{"compound": "H₄MnNi₃", "space_group": "Pm3̄m, cubic", "method": "r2SCAN", "formation energy [eV/atom]": -0.04}
{"compound": "Hf2VAl3", "space_group": "P63/mmc", "method": "r2SCAN", "formation energy [eV/atom]": -0.46}
{"compound": "Na2Ho3F11", "space_group": "P1", "method": "r2SCAN", "formation energy [eV/atom]": -4.11}
{"compound": "La₃LiSb₂Te₃", "space_group": "P6₃/mcm, hexagonal", "method": "PBE", "formation energy [eV/atom]": -1.32}
{"compound": "IrZn", "space_group": "Pm3̄m, cubic", "method": "r2SCAN", "formation energy [eV/atom]": -0.17}
{"compound": "Lu₄O₉Sr₃", "space_group": "C2/m, monoclinic", "method": "HSE06", "formation energy [eV/atom]": -3.30}
{"compound": "CaHg(CO3)2", "space_group": "R-3", "method": "r2SCAN", "formation energy [eV/atom]": -1.73}
{"compound": "AlBaBiSn", "space_group": "I4/mmm, tetragonal", "method": "r2SCAN", "formation energy [eV/atom]": -0.53}
{"compound": "PrCrO4", "space_group": "I41/amd", "method": "r2SCAN+U", "formation energy [eV/atom]": -2.73}
{"compound": "F₂NpO₂", "space_group": "R3̄m, rhombohedral", "method": "r2SCAN+rVV10", "formation energy [eV/atom]": -3.24}
{"compound": "Br₆CsMnTi", "space_group": "P312, trigonal", "method": "r2SCAN+U+rVV10", "formation energy [eV/atom]": -1.50}
{"compound": "F₆KPa", "space_group": "Cmme, orthorhombic", "method": "r2SCAN", "formation energy [eV/atom]": -3.90}
{"compound": "Cr₂O₄PbRb₃", "space_group": "P1, triclinic", "method": "r2SCAN+rVV10", "formation energy [eV/atom]": -1.70}
{"compound": "V6SeS11", "space_group": "Pmn21", "method": "r2SCAN+rVV10", "formation energy [eV/atom]": -1.03}
{"compound": "CuSiO2F2", "space_group": "Cmcm", "method": "r2SCAN", "formation energy [eV/atom]": -2.42}
{"compound": "PbBrF", "space_group": "P4/nmm", "method": "r2SCAN+rVV10", "formation energy [eV/atom]": -1.88}
{"compound": "Be2BC", "space_group": "R-3m", "method": "PBE", "formation energy [eV/atom]": 0.00}
{"compound": "F₆GeTl₂", "space_group": "P3̄m1, trigonal", "method": "HSE06", "formation energy [eV/atom]": -2.35}
{"compound": "F₂K₂O₂Pb", "space_group": "I4/mmm, tetragonal", "method": "r2SCAN+rVV10", "formation energy [eV/atom]": -2.05}
{"compound": "KScTe2", "space_group": "R-3m", "method": "r2SCAN+rVV10", "formation energy [eV/atom]": -1.49}
{"compound": "rhombohedral Ba₂BiO₆Sb", "method": "r2SCANh", "formation energy [eV/atom]": -2.23}
{"compound": "Be₃H₁₂La₂", "space_group": "Im3̄m, cubic", "method": "r2SCANh", "formation energy [eV/atom]": -0.25}
{"compound": "As₃Gd₂KLi₂", "space_group": "P6̄m2, hexagonal", "method": "r2SCAN", "formation energy [eV/atom]": -1.17}
{"compound": "GaN₃ZnZr", "space_group": "R3m, rhombohedral", "method": "r2SCAN+rVV10", "formation energy [eV/atom]": -1.01}
{"compound": "P₂PdRb₂", "space_group": "Cmcm, orthorhombic", "method": "PBE", "formation energy [eV/atom]": -0.53}
{"compound": "Cl₂NRe", "space_group": "Imm2, orthorhombic", "method": "rev-vdW-DF2", "formation energy [eV/atom]": -0.39}
{"compound": "CuKNiSe₂", "space_group": "I4̄m2, tetragonal", "method": "r2SCAN", "formation energy [eV/atom]": -0.62}
{"compound": "Br₆Fe₂V", "space_group": "C2/m, monoclinic", "method": "r2SCAN+rVV10", "formation energy [eV/atom]": -0.89}
{"compound": "zinc-blende CdS", "space_group": "F-43m", "method": "r2SCAN", "formation energy [eV/atom]": -0.81, "observed": "formation enthalpy = -148 kJ/mol (give or take 0.022, at 298 K, by oxide melt solution calorimetry)"}
{"compound": "pyrophyllite (AlHO₆Si₂)", "space_group": "P1̄, triclinic", "method": "r2SCAN+rVV10", "formation energy [eV/atom]": -2.85, "observed": "formation enthalpy = -5640 kJ/mol for Al2Si4O10(OH)2 (pyrophyllite, 298.15 K)"}
{"compound": "BeF₆Ra₂", "space_group": "I4/mmm, tetragonal", "method": "r2SCAN0", "formation energy [eV/atom]": -3.90}
{"compound": "MnNZr₃", "space_group": "Pm3̄m, cubic", "method": "r2SCAN", "formation energy [eV/atom]": -0.81}